* BaSO4-type NaBH₄: r²SCAN average H₂ desorption energy for complete release 1.07 eV per molecule, relative mass loss Δm/m_0 on full H₂ removal 10.66 %
* Ti₃Zn₂Ga [Cmmm]: r²SCAN bulk modulus 118 GPa
* rock-salt SrO [Fm-3m]: r2SCAN+rVV10 volume 17.0 Å³ per atom [lab value: volume = 17.01 Å³/atom (diffraction)]
* SrB₂O₄ [Pbcn]: r²SCAN density 3.34 g/cm3, decomposition energy (negative if stable) 7 meV atom⁻¹, cohesive energy (E_coh) 6.56 eV/atom
* ZrS₃ [P2₁/m]: r2SCAN+rVV10 enthalpy of formation -1.44 eV/atom [lab value: formation enthalpy = -619.8 kJ/mol (powder, assessed value from Chemical Thermodynamics of Zirconium)]
* Ruddlesden-Popper K₃Co₂F₇: r²SCAN largest local moment 2.59 μ_B, saturation magnetization 0.00 T, E(lowest non-FM order) − E(FM) -41 meV per magnetic atom
* AgGaGeS₄ [P1]: r²SCAN bulk modulus 34 GPa
* (102) MgBeSe₂ surface [I-42d]: r²SCAN ionization energy 6.33 eV
* YMoN₃ [Pna2₁]: r²SCAN magnetic moment 0.00 μB/atom
* (201) ErPtSi surface [Pnma]: r²SCAN surface energy per unit area 1.57 J/m2
* LaAuSn₂ [P2₁/m]: r²SCAN enthalpy of formation -0.70 eV/atom
* Ca₂Cu₂Si [C2/c]: r²SCAN bulk modulus 61 GPa
* LiTaO3 [R-3c]: r2SCAN+U bulk modulus 165 GPa [lab value: LiTaO3 (R3c): bulk modulus = 125.9 GPa (single crystal, 298 K, constant E, Reuss value from measured single-crystal elastic constants)]
* calcite-type InBO₃ [R-3c]: DD-r2SCANH with spin-orbit coupling calculated band-gap energy 6.28 eV [lab value: band gap = 5.3 eV (calcite type, powder)]
* (110) ordered Ta₀.₅Nb₁.₅Ni surface [Fmm2], no spin: r²SCAN vacuum work function 4.17 eV
* SrMg₂Bi₂ [P-3m1]: r2SCAN+rVV10 bulk modulus 38 GPa
* TbFe4Al8 [I4/mmm]: r²SCAN density 5.23 g/cm3, decomposition energy (negative if stable) -27 meV atom⁻¹, density of states at the Fermi energy 0.48 per eV per atom
* FeAlSi₂ [Cmcm]: r²SCAN enthalpy of formation -0.16 eV/atom
* CaB2C2 [I4/mcm]: r²SCAN density 2.70 g/cm3, decomposition energy (negative if stable) -71 meV atom⁻¹, cohesive energy (E_coh) 6.37 eV/atom
* CdAsP [I2₁2₁2₁]: r2SCANh volume 23.7 Å³ per atom
* Rb2ZrTe3 [P21/c]: r2SCAN+rVV10 volume 38.0 Å³ per atom
* wollastonite (CaSiO₃) [P-1], (10-1) surface: r²SCAN surface energy per unit area 0.89 J/m2
* Li₂RhGa [F-43m]: r2SCAN, harmonic r2SCAN-calculated lowest optical vibrational frequency at Γ (minus sign for imaginary modes) 179 cm-1, frequency of the top phonon branch at Γ at the r2SCAN level, ignoring LO-TO splitting 435 cm-1, DFT (r2SCAN) frequency of the lowest-lying period-doubling lattice mode (imaginary taken as negative) 79 cm-1, r2SCAN most negative phonon frequency (0 if no imaginary modes) 0 cm-1, max. phonon freq. (r2SCAN) 461 cm-1, mode-averaged phonon frequency ω_avg from the r2SCAN meta-GGA 255 cm-1
* Cu(IO₃)₂ [P2₁]: r2SCAN+U volume 14.7 Å³ per atom
* (21-30) 8H-SiC surface: r²SCAN surface energy per unit area 3.40 J/m2 [lab value: SiC (hexagonal, P63mc): mean surface energy = 3 J/m²]
* TlAsO₂ [Cc]: r²SCAN calculated band-gap energy 2.78 eV
* Cr₂Rh₃ [Cmcm], double counting: fixed, bands: pbesol, kelvin: 300: PBEsol+DMFT at 300 K with a fixed double counting, paramagnetic paramagnetic DMFT band gap 0.0 eV, DMFT quasiparticle mass enhancement m*/m_b 1.91, electronic specific heat coefficient γ per formula unit from dynamical mean-field theory 24.8 mJ/(mol K²), largest long-lived local moment along one axis in paramagnetic DMFT 0.75 μ_B, largest equal-time local moment along one axis in DMFT 2.46 μ_B
* Mg₂Ta₂O₇ [P2₁/c]: HSE06 calculated direct gap E_g^dir 5.01 eV
* Mg₂Mn₃O₇ [P-1]: PBEsol+DMFT at 600 K minimum of the magnetic-ion character at the VBM and at the CBM (DMFT, 0 if gapless or if the gap is set by a wide band) 50 %, site-averaged persistent magnetic moment μ_Mn in DMFT 3.57 μ_B
* Ta₂ZnGa₂Al₃ [P-4m2]: r²SCAN d component of the Ta-projected density of states at E_F 0.680 per eV per Ta atom
* Ba2O(SO4) [I4/mcm]: r²SCAN volume 18.8 Å³ per atom
* CuNbO₃ [C2/m]: derived from the RPA on the volume (on r2SCAN's orbitals) RPA mass density 4.95 g/cm3